Calculated properties

1. Bi2I4O13 in P2_12_12_1, no. 19: r2SCAN+rVV10, corrected for spin-orbit coupling calculated band gap 3.19 eV
2. spessartine (Mn3Al2Si3O12): BEEF-vdW elastic constant C33 275 GPa, elastic constant C44 82.1 GPa, elastic constant C66 82.1 GPa; vs experimental value: C44 = 95.2 GPa (spessartite, garnet, single crystal, 298 K, 95 mol% spessartite)
3. ZnSeO3 in Pbca, no. 61: HSEsol calculated least direct gap 5.84 eV
4. ordered Ba0.9Sr0.1TiO3 in P4, no. 75: B3LYP lattice constant a 8.837 Å, lattice constant c 8.655 Å
5. wolframite-type MnWO4: revPBE volume 12.0 Å³/atom; vs experimental value: volume = 11.58 Å³/atom (diffraction)
6. Fe2As (iron arsenide) in P4/nmm, no. 129: r2SCAN cohesive energy 4.10 eV per atom
7. Ni2SiO4 in Fd-3m, no. 227: PBE+D3 (remark: D3 may have made this false) formation energy -1.55 eV/atom; vs experimental value: formation enthalpy = -1390 kJ/mol (powder, 298.15 K)
8. chalcopyrite-type ZnGeP2: MS2 volume 19.7 Å³/atom; vs experimental value: volume = 20.05 Å³/atom (diffraction)